PBE predicts that LiLu2ZnIn2 (P-6m2) has a formation energy of -0.33 eV per atom.
PBEsol gives NaCl-type boron arsenide a density of states within about 0.2 eV of the Fermi level of 0.397 states/eV per atom and a mean Fermi velocity of 12.22 10⁵ m/s.
MACE-MPA-0 (machine-learned potential) gives β-mercuric sulfide (F-43m) a volume of 27.1 Å³ per atom. As measured, it has a volume of 25.05 Å³/atom (diffraction).
PBEsol predicts that CuSn3 (Pm-3m) has a formation energy of 0.20 eV per atom.
PBE gives FePtNi2 (Pmma) (remark: doubtful: it includes the strain energy of another functional's geometry) a formation energy of -0.12 eV per atom.
HSE06@PBE predicts that potassium selenide (P63/mmc) has a theoretical band gap of 2.97 eV.
PBEsol predicts that hcp cadmium metal (+1.5% [11-20] uniaxial strain) has a lattice constant c of 5.270 Å, a density of 8.933 g/cm³, a mean distance to the nearest neighbour of 3.011 Å, a shortest distance from Cd to its first shell of neighbours of 3.011 Å, a longest distance from Cd to its first shell of neighbours of 3.175 Å and a mean transverse strain of -0.452 %. When unstrained Cd (P63/mmc) is measured, the density is 8.69 g/cm³ (298 K). When unstrained Cd (hcp, P63/mmc) is measured, a = 2.979, c = 5.616 Å (polycrystal, 298 K, powder x-ray diffraction).
MACE-MPA-0 (machine-learned potential) gives V2Si3C5 (P3m1) a volume of 11.0 Å³ per atom.
PW91 predicts that fluorite-type lanthanum dihydride (Fm-3m) (initialized in the I4/mmm phase) has a volume of 15.1 Å³ per atom. Experiment gives it a volume of 15.09 Å³/atom (diffraction).
r2SCAN gives ordered Hf0.5Zr0.5N (P4/mmm) (under biaxial strain of -2% in the (001) plane) a density of states within about 0.2 eV of the Fermi level of 0.290 states/eV per atom and a mean Fermi velocity of 10.56 10⁵ m/s.
optB88-vdW predicts that SrPbHf2O6 (I4mm) (remark: doubtful) has a hole mass (harmonic mean over directions) of 1.545 m_e.
PBEsol predicts that ordered Ga0.75Al0.25N (Pm) (under biaxial strain of +1% in the (001) plane) has a longest distance from Ga to its first shell of neighbours of 1.975 Å and a strain normal to the (001) plane of -0.627 %.
PET-OMat-S (machine-learned potential) predicts that MnFeCo6 (P4/mmm) has a lowest optical phonon at the zone centre (negative if imaginary) of 149.0 cm⁻¹.
PBE gives OsPt2 (Immm) a lowest optical phonon at the zone centre (negative if imaginary) of 99.27 cm⁻¹.
PBE predicts that MgCdSn2O6 (R3) (at 4 GPa) (remark: doubtful) has a hole mass (harmonic mean over directions) of 2.253 m_e.
PET-OMAD-S+D3(BJ) (machine-learned potential) gives a sheet of GaAsP2 (+1.5% uniaxial strain along a shortest lattice vector, other dimensions held) an energy relative to the unstrained cell of 1.333 meV/atom and a uniaxial stress, positive in tension of 0.972 N/m.
PET-OMAD-S (machine-learned potential) gives WRuAgAl (F-43m) an elastic constant C11 of 203.3 GPa, an elastic constant C12 of 212.9 GPa and an elastic constant C44 of 46.04 GPa.
PET-OMat-S (machine-learned potential) gives HfTaC2 (P-4m2) an elastic constant C44 of 74.21 GPa, a Poisson's ratio (Hill average) of 0.354, a longitudinal speed of sound in a polycrystal of 5.019 km/s, a transverse speed of sound in a polycrystal of 2.385 km/s and an elastic Debye temperature of 324.1 K.
PBE+D3(BJ) predicts that PbSiAs2 (R3m) has a density of 5.641 g/cm³, a mean distance to the nearest neighbour of 2.458 Å, a lattice constant a of 3.882 Å, a lattice constant c of 26.06 Å and a mean distance from the Si site to its 4 nearest neighbours of 2.429 Å.
r2SCAN gives Sc3GaAl2N6 (Amm2) a mean electron effective mass of 0.66 electron masses.
PBE predicts that Mn4Hf2Si3Ge (Pma2) has a formation energy of -0.55 eV per atom.
rev-vdW-DF2 predicts that NbMo3Se8 (P-6m2) has a volume of 20.8 Å³ per atom.
PET-OMat-S (machine-learned potential) predicts that ordered W0.5Mo0.5O3 (P4mm) (under biaxial strain of -0.8% in the (001) plane) (remark: without LO-TO splitting) has a highest zone-center phonon frequency of 994 cm⁻¹.
HSE03 gives a 2D slab of gallium(II) sulfide a theoretical smallest direct gap of 3.314 eV.
PBEsol predicts that Sr3HfTi2O9 (P-3m1) (under biaxial strain of +1.5% in the (0001) plane) has a volume of 12.7 Å³ per atom.
GFN1-xTB (tight binding) gives zinc-blende InP (F-43m) (+1% biaxial strain in the (001) plane) a volume of 26.9 Å³ per atom. When unstrained InP (F-43m) is measured, the volume is 25.41 Å³/atom (diffraction).
PBE gives TaTi2NiSi4 (Pm) a volume of 14.4 Å³ per atom.
PBE gives Pb2NbZrO6 (P4/mmm) (remark: doubtful: it includes the strain energy of another functional's geometry) a formation energy of -2.19 eV per atom.
r2SCAN gives In2Ga2AsSb3 (Imm2) (under 0.5 GPa) a volume of 26.4 Å³ per atom.
PBE predicts that ordered K0.5Na0.5Cl (P-3m1) (remark: without LO-TO splitting) has a highest zone-center phonon frequency of 197 cm⁻¹.
AM05 gives Sn (Fm-3m) a bulk modulus of 56 GPa. In experiments on Sn (β, I41/amd), the bulk modulus is 58 GPa.
r2SCAN predicts that CsCl-type NiMn (under 4 GPa) has a density of states at the Fermi level of 0.541 states/eV per atom, a mean Fermi velocity of 4.475 10⁵ m/s, a spin polarisation near the Fermi level of -46.10 % and a largest spin moment on one atom of 3.805 μB.